Calculated properties

optB86b-vdW run on cubic Ca3Al2Si3O12 (space group Ia-3d) finished: volume = 10.5 Å^3/atom [lab value: volume = 10.38 Å³/atom (205 K, diffraction)]
rVV10 run on distorted rutile MoO2 finished: volume = 11.4 Å^3/atom [lab value: volume = 10.96 Å³/atom (diffraction)]
HSEsol run on B11 ZrAg finished: volume = 19.5 Å^3/atom [lab value: volume = 19.85 Å³/atom (diffraction)]
r2SCAN0 run on orthorhombic LiClO4 (space group Pnma) finished: volume = 11.6 Å^3/atom [lab value: volume = 11.91 Å³/atom (173 K, diffraction)]
BEEF-vdW run on Sr2CdGe2OS6 (space group P-421m) finished: volume = 25.3 Å^3/atom
vdW-DF3-opt2 run on B20 CrSi finished: volume = 12.0 Å^3/atom [lab value: volume = 12.33 Å³/atom (diffraction)]
r2SCAN0 run on cubic perovskite RbCaF3 finished: volume = 17.4 Å^3/atom [lab value: volume = 17.56 Å³/atom (diffraction)]
BLYP run on antifluorite Rb2S (space group Fm-3m) finished: volume = 42.4 Å^3/atom [lab value: volume = 37.31 Å³/atom (diffraction)]